Computed values

1. WC-type molybdenum mononitride (P-6m2): AM05 electronic density of states near the Fermi level (within about 0.2 eV) 0.524 states/eV per atom, average Fermi velocity 6.479 10⁵ m/s
2. Co2Mn2N (Cmmm), [100] axis strained by +1.5%, remaining dimensions unchanged: PBEsol electronic density of states near the Fermi level (within about 0.2 eV) 0.777 states/eV per atom, DOS spin polarization near EF 14.78 %, maximum local spin moment 2.567 μB, strain energy 2.180 meV/atom, uniaxial stress σ (positive in tension) 4.432 GPa
3. TiZr2HfN4 (Pmm2), +1% [100] uniaxial strain: PBE electronic density of states near the Fermi level (within about 0.2 eV) 0.293 states/eV per atom, strain energy 1.426 meV/atom, uniaxial stress σ (positive in tension) 4.096 GPa
4. Ag4GeSiSb4 (Amm2): PBEsol electronic density of states near the Fermi level (within about 0.2 eV) 0.341 states/eV per atom
5. InHg (R-3m), (0001) biaxial strain, ε∥ = +2.4%, ε⊥ = 0: LDA+SOC electronic density of states near the Fermi level (within about 0.2 eV) 0.458 states/eV per atom, average Fermi velocity 11.59 10⁵ m/s
6. NiCoSi (F-43m): revPBE electronic density of states near the Fermi level (within about 0.2 eV) 1.539 states/eV per atom, average Fermi velocity 1.953 10⁵ m/s, DOS spin polarization near EF -64.94 %, maximum local spin moment 1.265 μB
7. ordered Ta0.5Nb0.5N (P-6m2): PBE electronic density of states near the Fermi level (within about 0.2 eV) 0.188 states/eV per atom, average Fermi velocity 4.570 10⁵ m/s
8. VCaSrO4 (I4mm), -2.4% [001] uniaxial strain: PBE electronic density of states near the Fermi level (within about 0.2 eV) 0.361 states/eV per atom, DOS spin polarization near EF 83.79 %, maximum local spin moment 0.714 μB
9. PtPdAsI (P3m1): PBEsol electronic density of states near the Fermi level (within about 0.2 eV) 0.508 states/eV per atom, average Fermi velocity 4.078 10⁵ m/s
10. CuTaSe3 (Amm2): PBE electronic density of states near the Fermi level (within about 0.2 eV) 0.487 states/eV per atom
11. NiCoHfSi2 (I-4m2): PBE electronic density of states near the Fermi level (within about 0.2 eV) 0.670 states/eV per atom, DOS spin polarization near EF 6.59 %, maximum local spin moment 0.318 μB
12. PdPtSi2 (P2_1/m): PBEsol electronic density of states near the Fermi level (within about 0.2 eV) 0.250 states/eV per atom
13. ZrNbO4 (P4/mmm): LDA electronic density of states near the Fermi level (within about 0.2 eV) 0.709 states/eV per atom
14. Al2PdLi (Fm-3m): LDA electronic density of states near the Fermi level (within about 0.2 eV) 0.224 states/eV per atom, average Fermi velocity 10.73 10⁵ m/s
15. Bi3Ba (Pm-3m): PBEsol electronic density of states near the Fermi level (within about 0.2 eV) 0.556 states/eV per atom, average Fermi velocity 8.258 10⁵ m/s, ħω_p (directional average) 6.200 eV, product of resistivity and electron mean free path, averaged over directions 13.00 10⁻¹⁶ Ω m²
16. hexagonal tungsten monocarbide: PBEsol electronic density of states near the Fermi level (within about 0.2 eV) 0.145 states/eV per atom, polycrystalline shear modulus in the Voigt-Reuss-Hill approximation 297.7 GPa, Young's modulus (Voigt–Reuss–Hill average) 719.0 GPa, single-crystal elastic constant C11 738.8 GPa, single-crystal elastic constant C12 242.4 GPa, single-crystal elastic constant C13 187.9 GPa; vs experiment: shear modulus 270 GPa (298 K), Young's modulus 720 GPa (298 K), C11 720 GPa (single crystal, ultrasonic pulse-echo), C12 254 GPa (single crystal), C13 267 GPa (single crystal)
17. InHfBaSi2 (Cmmm), P = 0.5 GPa: PBE electronic density of states near the Fermi level (within about 0.2 eV) 0.393 states/eV per atom
18. CoNi3Si4 (Pm): PW91 electronic density of states near the Fermi level (within about 0.2 eV) 0.276 states/eV per atom
19. bismuth manganese trioxide (R3c): PBEsol electronic density of states near the Fermi level (within about 0.2 eV) 0.137 states/eV per atom, DOS spin polarization near EF 97.74 %, maximum local spin moment 3.634 μB; vs experiment: BiMnO3 (monoclinic perovskite, C2): ordered moment 3.2 μB (for Mn, 20 K, neutron powder diffraction)
20. φ-AgIn2 (I4/mcm): r2SCAN (remark: doubtful: the k-mesh, or the interpolation on it, may be too coarse) electronic density of states near the Fermi level (within about 0.2 eV) 0.379 states/eV per atom
21. Bi2VSr (I4/mmm), (001) biaxial strain, ε∥ = -1.5%, ε⊥ = 0: PBEsol electronic density of states near the Fermi level (within about 0.2 eV) 0.652 states/eV per atom, DOS spin polarization near EF 31.35 %, maximum local spin moment 2.418 μB, strain energy 4.445 meV/atom, average in-plane stress (tensile positive) -1.604 GPa
22. Fe3VN (Pm-3m): PBE (remark: doubtful) electronic density of states near the Fermi level (within about 0.2 eV) 1.115 states/eV per atom, DOS spin polarization near EF -0.57 %, maximum local spin moment 1.732 μB
23. Ni3Zn3GaSb (Amm2), +2.4% biaxial strain in the (001) plane: PBEsol electronic density of states near the Fermi level (within about 0.2 eV) 0.400 states/eV per atom, strain energy 6.408 meV/atom, average in-plane stress (tensile positive) 3.411 GPa
24. LiAgPd2 (Fm-3m), cell parameters taken from Pd2AgCu: PBE (remark: doubtful) electronic density of states near the Fermi level (within about 0.2 eV) 0.347 states/eV per atom